| Compound | Space group | Case | Method | Remark | Result | experiment |
|---|---|---|---|---|---|---|
| MgSnP2 | I-42d | - | r2SCAN meta-GGA | - | formation energy -0.41 eV/atom | - |
| Pt8PdAu3 | C2/m | - | MACE-MPA-0 (machine-learned potential) | - | volume 16.2 Å³/atom | - |
| Sr2MgAl | R3m | on the lattice of Sr2MgZn | r2SCAN meta-GGA | - | density of states within about 0.2 eV of the Fermi level 0.929 states/eV per atom; mean Fermi velocity 3.603 10⁵ m/s; Drude plasma energy (mean over directions) 3.416 eV; Drude plasma energy (in the basal plane) 3.193 eV; Drude plasma energy (along c) 3.822 eV; resistivity times mean free path, ρλ (mean over directions) 18.96 10⁻¹⁶ Ω m² | - |
| wurtzite InSb | P63mc | +1.5% shear strain between [0001] and [1-100] | HSE06 hybrid DFT | doubtful: the gap is so narrow that the bands may be crossed or inverted | theoretical smallest direct gap 0.121 eV | unstrained InSb (zincblende, F-43m): band gap 0.17 eV (300 K) |
| Mg3RhGa2 | Immm, No. 71 | - | HSEsol | doubtful: it relaxed to a cell whose proportions differ from the given one's by over 8% | bulk modulus 74 GPa | - |
| α-Bi2SeO5 | - | - | rVV10 | - | volume 16.4 Å³/atom | volume 15.91 Å³/atom (293 K, diffraction) |
| Zr2AuAl3 | R-3m, No. 166 | - | GAM | - | density of states within about 0.2 eV of the Fermi level 0.742 states/eV per atom | - |
| ordered GaAs0.5Sb0.5 | P3m1, No. 156 | - | r2SCAN meta-GGA | - | lowest optical phonon at the zone centre (negative if imaginary) 40.24 cm⁻¹ | - |
| Mo2ZnC | P-6m2, No. 187 | - | DFT (PBEsol) | - | lowest optical phonon at the zone centre (negative if imaginary) 110.5 cm⁻¹; resistivity from phonons at 300 K (in the basal plane) 25.06 μΩ cm; resistivity from phonons at 300 K (along c) 71.74 μΩ cm; electron-phonon coupling constant λ 0.419; electrons' mean free path at 300 K 5.434 nm | - |
| RhAsSe | P2_13, No. 198 | at a pressure of 10 GPa | r2SCAN meta-GGA | - | lowest optical phonon at the zone centre (negative if imaginary) 134.3 cm⁻¹; mean electronic relative permittivity 17.64; long-wavelength refractive index (mean over directions) 4.200; birefringence (extraordinary less ordinary index) 0.000 | - |
| Ca2SiF8 | C2/m, No. 12 | - | DFT (PBEsol) | - | lowest optical phonon at the zone centre (negative if imaginary) 98.40 cm⁻¹; mean electronic relative permittivity 2.184; long-wavelength refractive index (mean over directions) 1.478 | - |
| α-cristobalite SiO2 | P4_32_12, No. 96 | - | DFT (PBEsol) | - | volume 14.9 Å³/atom | volume 14.27 Å³/atom (296 K, diffraction) |
| Ba3Sr3As2PBr3 | Cm, No. 8 | - | GAM | doubtful: it includes the strain energy of another functional's geometry | formation energy -1.31 eV/atom | - |
| La2NiAs2 | I4/mmm, No. 139 | - | r²SCAN+rVV10 | - | density of states within about 0.2 eV of the Fermi level 0.285 states/eV per atom | - |
| WAlO4 | C2/m, No. 12 | +2% isotropic strain within the (001) plane | HSE06 hybrid DFT | - | theoretical smallest direct gap 2.362 eV; energy relative to the unstrained cell 10.84 meV/atom; mean in-plane stress, positive in tension 8.723 GPa | - |
| BaSrNiGa | R3m, No. 160 | at a pressure of 2 GPa | PET-MAD-S 1.6 (machine-learned potential) | without LO-TO splitting | highest zone-center phonon 191 cm-1 | - |
| HfTiAuCu | P4mm, No. 99 | - | WC | - | density of states within about 0.4 eV of the Fermi level 0.567 states/eV per atom | - |
| Ta2TiMo9 | Immm, No. 71 | - | PET-OMat-S (machine-learned potential) | - | shear modulus (Hill average) 84.79 GPa; Young's modulus (Hill average) 226.4 GPa; highest zone-centre vibration of the computed cell 275.5 cm⁻¹; energy of mixing from TaMo3 and TiMo3 in the Fm-3m structure -3.110 meV/atom; Poisson's ratio (Hill average) 0.335; longitudinal speed of sound in a polycrystal 5.592 km/s | - |
| WInO4 | Cmmm, No. 65 | +3% equibiaxial strain in (001), other strain components zero | HSE06 hybrid DFT | - | energy relative to the unstrained cell 30.45 meV/atom; mean in-plane stress, positive in tension 12.61 GPa | - |
| SrP2O6 | P-31m, No. 162 | - | PET-MAD-S 1.6 (machine-learned potential) | - | elastic constant C44 55.59 GPa; Poisson's ratio (Hill average) 0.261; longitudinal speed of sound in a polycrystal 8.081 km/s; transverse speed of sound in a polycrystal 4.595 km/s; elastic Debye temperature 685.7 K | - |
| Cu2AuAsSe4 | I-42m, No. 121 | - | DFT-LDA | - | formation energy 0.08 eV/atom | - |
| Hg6S3Se2Te | P31m, No. 157 | - | PET-OMat-S (machine-learned potential) | - | formation energy -0.14 eV/atom | - |
| Ni2SnO4 | Fd-3m | - | DFT-LDA | not the ground state | magnetic moment 0.57 μB/atom | - |
| ordered Mg0.25Cd0.75Se0.25Te0.75 | Pmm2, No. 25 | - | optPBE-vdW | without LO-TO splitting | highest zone-center phonon 257 cm-1 | - |